formula & space group & case & experimental value & method & remark & result \\
\hline
ZnAlON & Pmc2$_1$ & (010) surface & - & r2SCAN+rVV10 & - & ionization potential (IP) 5.78 eV \\
YRhO$_3$ & Pnma & - & - & r²SCAN & - & electron effective mass for density of states calculations 6.32 m_0; hole density-of-states effective mass 2.57 m_0; smallest vertical gap to the next band up among states near the conduction band edge 0.00 eV; lightest principal electron mass 1.90 m_0; splitting between the spin-up and spin-down conduction band minima 0.00 eV; energy of the next band above the CBM at the same k-point, relative to the CBM 0.02 eV \\
L12 YIn$_3$ & - & - & resistivity 8 μΩ cm (single crystal, 295 K, four-wire resistance) & GGA-PBEsol & - & intrinsic resistivity at 300 K 12.7 μΩ·cm \\
zircon-type titanium orthosilicate & - & temperature: 300 & - & HSE06 & - & HSE06 κ$_{ph}$(300 K) along the crystallographic c axis from the Peierls–Boltzmann equation 6.95 W m⁻¹ K⁻¹ \\
NbBr2Cl2 & Immm & - & - & HSE06+D3 & - & volume 25.9 Å³/atom \\
Hf$_5$Al$_2$C$_3$ & R$\bar{3}$m & - & - & r²SCAN & - & magnetization M 0.00 μB per atom \\
ordered Mg$_{0.75}$Cd$_{0.25}$Se & P$\bar{4}$3m & - & - & r²SCAN & - & volume 26.9 Å³/atom \\
Hg$_2$NiTeO$_6$ & R$\bar{3}$ & - & - & r2SCAN+U & - & magnetization M 0.00 μB per atom \\
scandium oxysulphide & P6$_3$/mmc & - & - & r2SCAN+rVV10 & - & mass density 3.81 g/cm^3; energy relative to competing phases -46 meV atom⁻¹; atomisation energy per atom 6.83 eV/atom \\
perovskite terbium scandate & - & - & TbScO3 (Pnma): optical gap 5.61 eV (extrapolated as a direct edge, at an unstated temperature, by spectroscopic ellipsometry, on a film) & HSE06 & 4f levels left out & calculated VBM–CBM gap 6.34 eV \\
Ba$_2$YInSe$_5$ & Cmc2$_1$ & - & - & r²SCAN & - & shear modulus G 21 GPa; modulus of elasticity in tension 54 GPa \\
Tl$_2$Ti$_2$O$_7$ & C2/m & - & - & r²SCAN & - & shear modulus G 31 GPa; modulus of elasticity in tension 85 GPa \\